Experiment gives SnS2 (P-3m1) an electronic permittivity of 5.7 (along c, infrared reflectivity) and a refractive index of 2.16 (at 589 nm, least principal value). At the DFT-r2SCAN level, orthorhombic SnS₂ (Pna2₁, No. 33) shows a lowest optical phonon at the zone centre (negative if imaginary) of 46.02 cm⁻¹, a mean electronic relative permittivity of 5.166 and a long-wavelength refractive index (mean over directions) of 2.273. In the lab, Ag2ZnSiS4 (Pc) shows an optical gap of 3.28 eV (at an unstated temperature, by diffuse reflectance spectroscopy). According to DD-r2SCANH+SOC, wurtzite-kesterite Ag₂ZnSiS₄ has a theoretical smallest direct gap of 3.527 eV. According to PET-OMat-S (machine-learned potential), CsInSe (C2/m) (remark: doubtful: it relaxed to a cell whose proportions differ from the given one's by over 8%; without LO-TO splitting) has a highest zone-center phonon of 137 cm⁻¹. According to DFT-HSE06, tetragonal ScPtZn (I4mm, No. 107) has a density of states within about 0.2 eV of the Fermi level of 0.244 states/eV per atom and a mean Fermi velocity of 6.806 10⁵ m/s. According to DFT-PBEsol, trigonal LiZrSe₂ (P3̄m1, No. 164) (+1.5% uniaxial strain along [0001]) (remark: without LO-TO splitting) has a highest zone-center phonon of 314 cm⁻¹. According to DFT-HSE06, tetragonal SrHfCoAs₂ (I4̄m2, No. 119) has a density of states within about 0.2 eV of the Fermi level of 0.224 states/eV per atom, a spin polarisation near the Fermi level of 29.90 % and a largest spin moment on one atom of 2.014 μB. At the WC level, tetragonal VRhZn (P4/nmm, No. 129) shows a density of states within about 0.4 eV of the Fermi level of 0.696 states/eV per atom. At the DFT-r2SCAN level, TiV2Mo9 (Immm) shows a density of 9.236 g/cm³, a mean distance to the nearest neighbour of 2.683 Å, a lattice constant a of 4.416 Å, a lattice constant b of 6.236 Å, a lattice constant c of 13.23 Å and a mean distance from V to its 8 nearest neighbours of 2.693 Å. According to PET-OMat-S+D3(BJ) (machine-learned potential), trigonal HfSnS₄ (P3m1, No. 156) (+3% uniaxial strain along [1-100]) has an energy relative to the unstrained cell of 7.691 meV/atom and a uniaxial stress, positive in tension of 3.615 GPa. At the evGW@r2SCAN level, MgCdZn2Te4 (Amm2) shows a theoretical band gap of 2.6 eV. According to HISS, tetragonal SnGe₃Si₆ (I4̄m2, No. 119) has a volume of 22 Å³ per atom. According to HSE03+SOC, orthorhombic Ca₂IrRhN₂ (Pmmm, No. 47) has a theoretical band gap of 0.0 eV.